Simulation summary

[HISS] PdS2F [C2221, orthorhombic]: volume = 16.4 Å³ per atom
[DFT (r2SCAN)] MoCoAl5 [P4/mmm, tetragonal]: volume = 14.8 Å³ per atom
[MS1] KBa2SbO [P4/mmm]: volume = 31.2 Å³ per atom
[DFT (PBEsol)] Pb3CdSn2S6 [C2/m, monoclinic]: volume = 24.2 Å³ per atom
[hybrid DFT (HSE06)] In4BP4Bi [Imm2, orthorhombic]: volume = 24.4 Å³ per atom
[EAM (force field)] CoNi5 [P-62m, hexagonal]: volume = 11.0 Å³ per atom
[r2SCAN+D3(BJ)] ordered Zr0.5Ti0.5As [P-3m1, trigonal]: volume = 18.7 Å³ per atom
[DFT (PBEsol)] PbNb2GaSb2 [P-4m2, tetragonal]: volume = 20.4 Å³ per atom
[SG4] alpha-VIr [Cmmm], +2.4% uniaxial strain along [010]: volume = 13.5 Å³ per atom [measured: unstrained VIr (Cmmm): volume = 13.67 Å³/atom (diffraction)]
[DFT (r2SCAN)] OsGaIn [I4mm]: volume = 16.4 Å³ per atom
[hybrid DFT (HSE06)] ordered In0.5Al0.5P0.5As0.5 [Cc, monoclinic]: volume = 24.1 Å³ per atom
[DFT (r2SCAN)] Mn2PtGe [P4/mmm, tetragonal], -3.6% uniaxial strain along [100]: volume = 14.8 Å³ per atom
[SevenNet-l3i5 (machine-learned potential)] YSF (yttrium fluorosulfide) [P4/nmm, tetragonal]: volume = 19.3 Å³ per atom [measured: YSF (P63/mmc): volume = 19.75 Å³/atom (diffraction)]
[DFT (r2SCAN)] SrPbFeNbO6 [F-43m, cubic] (remark: not the ground state; doubtful: two programs disagree under PBEsol): volume = 12.7 Å³ per atom
[DFT (PBEsol)] ordered Mg0.25Hg0.25Zn0.5Se [P-4m2, tetragonal], -4.5% biaxial strain in the (001) plane: volume = 23.9 Å³ per atom
[rVV10] ordered NbSe1.5Te0.5 [P-6m2, hexagonal]: volume = 24.2 Å³ per atom
[DFT (PBEsol)] Hf2N (dihafnium nitride) [P-3m1, trigonal]: volume = 15.2 Å³ per atom
[optB88-vdW] BaLuPd2Ga2 [P-3m1]: volume = 22.9 Å³ per atom
[optB86b-vdW] thortveitite-type indium disilicate, -0.8% uniaxial strain along [010]: volume = 12.2 Å³ per atom [measured: unstrained In2Si2O7 (C2/m): volume = 11.89 Å³/atom (300 K, diffraction)]
[rVV10] Hf3S3SeTe2 [P31m]: volume = 26.3 Å³ per atom
[DFT (PBEsol)] In3TePS [P3m1]: volume = 23.4 Å³ per atom
[DFT (PBEsol)] CsCaP [P4/nmm, tetragonal]: volume = 33.4 Å³ per atom
[hybrid DFT (HSE06)] Ag2ZnGeSeS3 [Cm, monoclinic]: volume = 22.5 Å³ per atom
[DFT (PBEsol)] TiAlH6 [R-3, rhombohedral]: volume = 7.4 Å³ per atom